DFT results

With the study of adsorption in the RPA (on RPBE's orbitals and structures), we obtain for a (112)-oriented surface of ReW2Ti (Immm) a RPA energy of atop CO relative to its most stable non-atop site of 0.34 eV.
Calculations on a (0001)-oriented surface of Zn2Rh3Ti (P-3m1) with r2SCAN+rVV10 yield a work function φ of 4.77 eV.
Calculations on the (116) surface of Ba2Pd3P3 (Immm) with DFT (r2SCAN) yield a ΔE_ads of undissociated H2S at the r²SCAN level of -0.72 eV.
With DFT (r2SCAN), we obtain for a (112)-oriented surface of Zn3Ni (I4/mmm) an energy of adsorption of OH (r²SCAN meta-GGA) of -0.33 eV, a Cl adsorption energy (r2SCAN) of -1.06 eV and a difference in adsorption energy (Cl minus OH) at the r2SCAN level of -0.734 eV.
With hybrid DFT (HSE06), we obtain for NiTeO4 (P2_1/c) a maximum atomic magnetic moment μ_max of 1.72 μB, a net magnetization of 0.00 T and an energy by which FM order is favored over the best competing order of -13 meV per magnetic atom.
Calculations on InZnAsTe (Pmn2_1) with r2SCAN+rVV10 yield a volumetric mass density of 5.64 g cm⁻³, a decomposition energy ΔE_d (compound minus competing phases) of 7 meV per atom and a cohesive energy (E_coh) of 2.90 eV atom⁻¹.
With DFT (r2SCAN), we obtain for Sc4As3 (I-43d) a volumetric mass density of 4.91 g cm⁻³, a decomposition energy ΔE_d (compound minus competing phases) of 46 meV per atom, a cohesive energy (E_coh) of 4.89 eV atom⁻¹ and a density of states at the Fermi level of 0.64 per eV per atom.
With DFT (r2SCAN), we obtain for AgMn31N32 (I4/mmm) a volumetric mass density of 6.31 g cm⁻³, a decomposition energy ΔE_d (compound minus competing phases) of 46 meV per atom, a cohesive energy (E_coh) of 4.53 eV atom⁻¹ and a density of states at the Fermi level of 0.28 per eV per atom.
With DFT (r2SCAN), we obtain for a (10-10)-oriented surface of Mn12Th2P7 (P-6) a ΔE_ads of undissociated NH3 at the r²SCAN level of -1.01 eV.
With r2SCAN+rVV10, we obtain for BaCu2S2 (I4/mmm) an average volume per atom of 18.8 A^3/atom. As measured, BaCu2S2 (Pnma) has a volume of 19.51 Å³/atom (diffraction).
Calculations on CdAsP (Pna2_1) with r2SCAN+rVV10 yield a calculated band gap of 1.39 eV.
Calculations on a (10-11)-oriented surface of AlCo4Ge3 (R3) with RPBE yield a N adsorption energy (RPBE) of 0.71 eV.